[GW (G₀W₀@PBE)] GeSi2O6 (C2, No. 5), +2.4% uniaxial strain along [001]: theoretical minimum vertical band gap = 8.026 eV
[PBE+D3(BJ)] HfSn3S7Se (P3m1, No. 156), at 4.5 GPa: atomic volume = 20.5 Å3/atom
[PBEsol] WN2 (P-6m2, No. 187), +2% uniaxial strain along [1-100]: lowest ω_opt(Γ) (< 0 if imaginary) = 550.8 1/cm, one-third of the trace of the high-frequency dielectric tensor = 13.73, n_avg (long-wavelength limit, mean over directions) = 3.705
[LDA] MgBi (P-6m2, No. 187), +1% biaxial strain in the (0001) plane: atomic volume = 26.7 Å3/atom
[SCAN] Nb3WO8 (Cmmm, No. 65), +1.5% biaxial strain in the (100) plane, other dimensions held: density of electronic states g(E) within roughly 0.4 eV on either side of the Fermi level = 0.412 states/eV per atom
[r2SCAN] Rh4CoAl3 (P3m1, No. 156): density of electronic states g(E) within roughly 0.2 eV on either side of the Fermi level = 0.545 states/eV per atom, spin polarization near the Fermi level = -1.71 %, largest local spin magnetic moment μ_spin = 1.414 μB
[EAM (force field)] FeCo2PdNi4 (P-4m2, No. 115): G_Hill = 61.84 GPa, E_Hill = 164.5 GPa, stiffness matrix element C11 = 205.7 GPa, stiffness matrix element C12 = 136.1 GPa, stiffness matrix element C13 = 142.6 GPa, stiffness matrix element C33 = 196.6 GPa
[SevenNet-0 (machine-learned potential)] HfGe2SiO8 (Pmmm, No. 47): lowest ω_opt(Γ) (< 0 if imaginary) = 88.16 1/cm
[PBEsol] ordered Si0.5Ge0.5 (P3m1, No. 156), at 4 GPa (remark: doubtful: the gap is so narrow that the bands may be inverted): reciprocal of the direction-averaged inverse hole effective mass = 0.169 m₀
[PBE] PbSi3C4 (P3m1, No. 156): lowest ω_opt(Γ) (< 0 if imaginary) = 90.56 1/cm
[PBE] ordered Mg0.75Zn0.25O (Cmmm, No. 65): total energy with respect to the C2/m structure = 0.76 meV/atom, G_Hill = 108.7 GPa, E_Hill = 264.6 GPa
[LDA] Rb3Ca2Cl7 (I4/mmm, No. 139) (remark: doubtful: it includes the strain energy of another functional's geometry): E_f = -2.50 eV per atom
[PET-OMat-S (machine-learned potential)] Co3Ag (Pmmm, No. 47), -3% biaxial strain in the (001) plane: energy difference ΔE with respect to the unstrained lattice = 15.60 meV/atom, mean in-plane stress σ_∥ (positive = tensile) = -6.404 GPa
[PET-OMat-S+D3(BJ) (machine-learned potential)] CaCdI4 (C2/m, No. 12): lowest ω_opt(Γ) (< 0 if imaginary) = 36.50 1/cm
[PBE] NaPSeTe (R3m, No. 160): theoretical minimum vertical band gap = 1.006 eV
[GFN1-xTB (tight binding)] ordered Sn0.2Si0.8C (P3m1, No. 156), +0.75% biaxial strain in the (0001) plane: theoretical minimum vertical band gap = 2.683 eV
[PBEsol] HfN (P63/mmc, No. 194): atomic volume = 11.5 Å3/atom [experiment: HfN (Fm-3m): volume 11.53 Å³/atom (diffraction)]
[r2SCAN+D3(BJ)] FeOCl-type ZrNBr, +0.8% biaxial strain in the (001) plane: longest Zr bond length in the first coordination shell = 2.153 angstrom, relative change in the (001) interplanar spacing = -0.686 %
[PBE] CuCrS2 (R-3m, No. 166): largest local spin magnetic moment μ_spin = 2.611 μB [experiment: CuCrS2 (R3m): ordered moment 2.37 μB (for Cr, by neutron diffraction)]
[r2SCAN] ordered Ba0.5Sr0.5TiO3 (Amm2, No. 38), +3% biaxial strain in the (001) plane (remark: without LO-TO splitting): highest phonon wavenumber at q = 0 (without LO–TO splitting) = 638 1/cm
[PBEsol] YGaN2 (R-3m, No. 166): E_f = -0.94 eV per atom
[LDA] TiVO3 (R3c): theoretical minimum vertical band gap = 0.416 eV
[PBEsol] ordered Hf0.5Zr0.25Ti0.25N (R3m, No. 160), +1.5% uniaxial strain along [11-20]: c-axis length = 30.58 angstrom, mass density = 10.36 g/cm3, ⟨d_NN⟩ = 2.199 angstrom, minimum first-shell distance around Zr = 2.245 angstrom, longest Zr bond length in the first coordination shell = 2.289 angstrom, average strain perpendicular to the loading direction = -0.403 %
[LDA] CSi7 (Amm2, No. 38), at 1.5 GPa: density of electronic states g(E) within roughly 0.2 eV on either side of the Fermi level = 0.090 states/eV per atom